Computed values

- TiMoN2 (space group Pmm2): r²SCAN density of states within about 0.2 eV of the Fermi level 0.058 states/eV per atom, shear modulus (Hill average) 245.3 GPa, Young's modulus (Hill average) 591.0 GPa, Poisson's ratio (Hill average) 0.205, longitudinal speed of sound in a polycrystal 9.537 km/s, transverse speed of sound in a polycrystal 5.810 km/s
- AlBN2 (space group P-4m2): r2SCAN+D3(BJ) mean electron effective mass 0.40 electron masses
- Nb2 O6 Pb1 Sr1 (space group P4/mmm), fixed BaSrNb$_2$O$_6$ cell: r²SCAN theoretical band gap 0.0 eV
- Al2 In1 N4 Y1 (space group Pmmm), 5 GPa: PBEsol theoretical smallest direct gap 1.384 eV
- Pb3 S4 Sn1 (space group Cmmm): PBEsol lattice constant a 8.295 Å, lattice constant b 11.73 Å, lattice constant c 4.147 Å, density 7.149 g/cm³, mean distance to the nearest neighbour 2.915 Å
- Cu3 Ni2 (space group C2/m), +2% equibiaxial strain in (001): MACE-MPA-0 (machine-learned potential) energy relative to the unstrained cell 5.470 meV/atom, mean in-plane stress, positive in tension 3.694 GPa
- Au3 Cu1 Sn4 (space group P2/m): PBEsol density of states within about 0.2 eV of the Fermi level 0.332 states/eV per atom
- O5 Ta2 (space group Cm): WC theoretical smallest direct gap 3.110 eV [expt.: O5 Ta2 (Amm2): band gap = 4.0 eV (powder, diffuse reflectance)]
- S4 Sb1 Sc1 Sn1, isolated sheet: PBEsol (remark: doubtful) ionization potential 5.2 eV
- ordered CdS$_{0.5}$Se$_{0.5}$ (space group R3m), -3% equibiaxial strain in (0001): Stillinger-Weber (force field) (remark: without LO-TO splitting) highest zone-center phonon frequency 376 cm⁻¹
- rock-salt CdS (space group Fm-3m): TPSS (remark: without LO-TO splitting) highest zone-center phonon frequency 139 cm⁻¹ [expt.: CdS (F-43m): highest zone-centre phonon = 246 cm⁻¹ (film, 4.1 nm, 100 K, in situ resonant Raman)]
- ordered Mg$_{0.2}$Zn$_{0.8}$O (space group C2/m), -1.5% equibiaxial strain in (001): MACE-MPA-0+D3(BJ) (machine-learned potential) energy relative to the unstrained cell 4.126 meV/atom, mean in-plane stress, positive in tension -4.564 GPa
- Cu3 Pd3 Si2 (space group Pmmm): BLYP density of states within about 0.2 eV of the Fermi level 0.558 states/eV per atom
- ordered Ge$_{0.2}$Si$_{0.8}$C (space group I$\bar{4}$m2), fixed SnSi$_4$C$_5$ cell: PBEsol mean electron effective mass 0.30 electron masses
- CuPt-ordered Ga2PAs (space group R3m), +2% biaxial strain in the (0001) plane, other dimensions held: GW (G₀W₀@PBE) theoretical smallest direct gap 1.467 eV [expt.: GaP0.5As0.5 (alloy, F-43m): smallest direct gap = 2.04 eV (polycrystal, 1e+17 carriers per cm³, 300 K, electroreflectance)]
- Al2 B1 N3, isolated sheet, biaxial in-plane strain ε = +2%: PBE+D3 energy relative to the unstrained cell 21.49 meV/atom, mean in-plane stress, positive in tension 4.418 N/m
- zinc-blende GaAs (space group F$\bar{4}$3m), -3% strain along [001], no Poisson relaxation: HSE06@PBE theoretical smallest direct gap 0.914 eV [expt.: unstrained GaAs (zincblende, F-43m): band gap = 1.43 eV]
- Mn1 Mo3 P4 (space group P$\bar{6}$m2): revPBE density of states within about 0.2 eV of the Fermi level 0.488 states/eV per atom, spin polarisation near the Fermi level 4.41 %, largest spin moment on one atom 0.723 μB
- InB2N3 (space group Fmm2): GLLB-SC theoretical smallest direct gap 4.684 eV
- Sr4CuCoN4 (space group C2/m), +1% biaxial strain in the (001) plane, other dimensions held: RPBE energy relative to the unstrained cell 1.838 meV/atom, mean in-plane stress, positive in tension 1.497 GPa
- RuFe3Si4 (space group R3): PBE lowest optical phonon at the zone centre (negative if imaginary) 185.4 cm⁻¹
- Al1 Ga1 Mn2 Sn2 (space group P4mm): SCAN density of states within about 0.2 eV of the Fermi level 0.502 states/eV per atom, spin polarisation near the Fermi level -35.25 %, largest spin moment on one atom 3.474 μB
- GdNi9Pb2 (space group P4/mbm): PBE+U largest spin moment on one atom 6.900 μB
- cubic BaTiO3 (space group Pm-3m): PBEsol (remark: without LO-TO splitting) highest zone-center phonon frequency 466 cm⁻¹ [expt.: BaTiO3 (P4mm): highest zone-centre phonon = 515 cm⁻¹ (single crystal, Raman)]
- Zn4SSe3 (space group Pmm2): PW91 density of states within about 0.2 eV of the Fermi level 0.144 states/eV per atom
- As2 Zn3 (space group Pn$\bar{3}$m), fixed Zn$_3$P$_2$ cell: AM05 density of states within about 0.2 eV of the Fermi level 0.138 states/eV per atom
- ordered W$_{0.5}$Mo$_{0.5}$Ni (space group Pmm2), +0.8% equibiaxial strain in (100): PBEsol (remark: doubtful) mean Fermi velocity 3.250 10⁵ m/s
- Ge3SnSe2Te2 (space group Pmmm): PBE (remark: doubtful: it includes the strain energy of another functional's geometry) formation energy -0.2 eV per atom
- Ag3 Cu3 Sn2 (space group Pm): PBEsol shortest distance from Sn to its first shell of neighbours 2.735 Å, longest distance from Sn to its first shell of neighbours 3.001 Å
- Sc2In2GaN5 (space group R3m), +1% uniaxial strain along [0001]: PBEsol hole mass (harmonic mean over directions) 0.446 m_e, energy relative to the unstrained cell 1.250 meV/atom, uniaxial stress, positive in tension 3.551 GPa
- Al2 La1 O6 Y1 (space group P4/mmm): r2SCAN+D3(BJ)-ATM lowest optical phonon at the zone centre (negative if imaginary) -61.62 cm⁻¹
- PbF2 (space group P212121), +6.75% shear strain between [100] and [010]: PBEsol mean distance to the nearest neighbour 2.310 Å, shortest distance from Pb to its first shell of neighbours 2.289 Å, longest distance from Pb to its first shell of neighbours 2.720 Å